Co3AsP (Pnma) by r2SCAN+rVV10 → formation energy -0.18 eV/atom
RbPO3 (P1) by r²SCAN → formation energy -2.40 eV/atom [experiment: RbPO3 (P21/c): formation enthalpy -2.565 eV/atom (298.15 K, National Bureau of Standards evaluation of decomposition pressures)]
LaSmSiO5 (C2/c) by r2SCAN+rVV10 → formation energy -3.64 eV/atom
In2AlN2 (P-4) by r²SCAN → formation energy -0.64 eV/atom